DFT-PBE run on WTaS2Se2 in #156, neutral S vacancy (V_S) (next to 3 W), 24-atom cell finished: density of states within about 0.4 eV of the Fermi energy = 0.402 states/eV per atom
SevenNet-0 (machine-learned potential) run on Zn3MgO4 in #8 finished: formation energy per atom = -1.77 eV per atom
DFT-PBE run on yttrium monoaluminate in #167 finished: formation energy per atom = -3.28 eV per atom; vs experiment: YAlO3 (perovskite, Pnma): formation enthalpy -1813.4 kJ/mol (298 K)
DFT (r2SCAN) run on molybdenum diphosphide(010) surface in #36, 11.1 Å film finished: ⟨dNN⟩ = 2.265 Å, film thickness (nucleus to nucleus) = 10.07 Å, smallest interatomic separation = 2.141 Å
hybrid DFT (HSE06) run on barium zirconium oxide in #123, neutral O vacancy (V_O) (site 1 of 2), under +1.5% of biaxial strain in the (001) plane, 30-atom cell finished: theoretical largest energy gap near the Fermi level = 3.143 eV, theoretical HOMO-LUMO gap = 0.691 eV; vs experiment: undoped BaZrO3 (perovskite, Pm-3m): band gap 5.0 eV (powder, optical spectroscopy)
DFT (LDA) run on monoclinic aluminum orthoniobate finished: formation energy per atom = -3.23 eV per atom
PET-OMat-S (machine-learned potential) run on PdPtGeSi(010) surface in #11, 3.6 Å film finished: surface energy = 0.88 J/m^2
TPSS run on WNbS4 in #187, Sb substitutional on S (Sb_S) (next to 3 Nb), 25% Sb finished: density of states within about 0.4 eV of the Fermi energy = 0.225 states/eV per atom
DFT-PBEsol run on Ni2NH in P-4m2, neutral N vacancy, 32-atom cell finished: mean radial displacement of the defect's first coordination shell (positive outward) = -0.165 Å, max. displacement of host atoms = 0.188 Å
LAK run on BaCd2P2 in P-3m1, (10-11) surface, 10.3 Å film finished: theoretical min. direct gap = 1.664 eV; vs experiment: bulk BaCd2P2 (P-3m1): band gap 1.51 eV (extrapolated with Varshni's formula, for 0 K, by photoluminescence)
DFT-PBEsol run on NaCl-type silver monoiodide(110) surface, 10.6 Å film finished: surface energy = 0.30 J/m^2
PET-OMAD-S (machine-learned potential) run on chalcopyrite CuAlSe2 in I-42d, (110) surface, 4.0 Å film finished: surface energy = 0.38 J/m^2
BLYP run on PtHfS2Se2(110) surface in #44, 15.8 Å film (remark: doubtful: it includes the strain energy of another functional's geometry) finished: surface energy = 0.28 J/m^2
rev-vdW-DF2 run on Ta3CN2(010) surface in #38, 18.3 Å film (remark: doubtful: it includes the strain energy of another functional's geometry) finished: surface energy = 3.60 J/m^2
DFT (LDA) run on Al3In2P2As3 in #160 finished: lowest zone-centre optic mode frequency (negative when imaginary) = 39.93 cm^-1
hybrid DFT (HSE06) run on SnSi3 in #160, P substitutional on Si (P_Si) (next to 4 Si), 1 in 21 finished: largest local spin magnetic moment μ_spin = 0.060 μB